DFT results

Na6ZnGe2 in C2/m was studied in DFT-PBEsol, where its E_f equals -0.1 eV/atom.
Within WC, trivanadium tetrasulfide in P63/m (uniaxial strain ε = +0.8% along [11-20]) is found to have an electronic density of states near the Fermi level (within about 0.4 eV) of 0.575 states/eV per atom.
Within DFT-PBEsol, Cs2Tl2Br3Cl3 in Fmm2 is found to have a m_h* (harmonic average over directions) of 0.491 mₑ.
ScGaN2 in P-3m1 was studied in DFT-PBEsol, where its E_f equals -1.1 eV/atom.
Within SevenNet-0 (machine-learned potential), Mg3Pb5O8 in Imm2 (remark: doubtful: it relaxed to a cell whose proportions differ from the given one's by over 8%) is found to have an atomic volume of 23 Å³/atom.
NiPt in R-3m (+2% biaxial strain in the (0001) plane, other dimensions held) was studied in DFT (LDA), where its net magnetization equals 0.5 μ_B/atom. In experiments on unstrained Ni0.5Pt0.5 (alloy, Fm-3m), the saturation moment per atom is 0.22 μB (average moment per atom).
willemite-II silicon nitride (-1.5% (001) biaxial strain) was studied in PBE0, where its calculated lowest direct bandgap equals 6.490 eV. Experiment gives unstrained Si3N4 (Fd-3m) a band gap of 5.05 eV.
nickel chromite in Fd-3m was studied in optB88-vdW, where its calculated band gap E_g equals 0.0 eV. Experimentally, it has an optical gap of 1.8 eV (spinel, ceramic, 298 K, direct-transition plot, UV-Vis absorption).
ordered Ba0.5Sr0.5TiO3 in I4mm (uniaxial strain ε = +3% along [100]) was studied in GLLB-SC, where its conduction-band effective mass equals 0.80 mₑ.
Within DFT-PBE, scandium aluminate in I4/mcm is found to have a calculated lowest direct bandgap of 2.759 eV.
Within vdW-DF-cx, 1T-tin disulfide (+1.2% (0001) biaxial strain) is found to have a calculated lowest direct bandgap of 1.293 eV. As measured, unstrained SnS2 (CdI2 type (C6), P-3m1) has a smallest direct gap of 2.88 eV (direct transition, optical absorption).
Pb2CuCdO4 in P4/mmm was studied in DFT-r2SCAN, where its electronic density of states near the Fermi level (within about 0.2 eV) equals 0.103 states/eV per atom.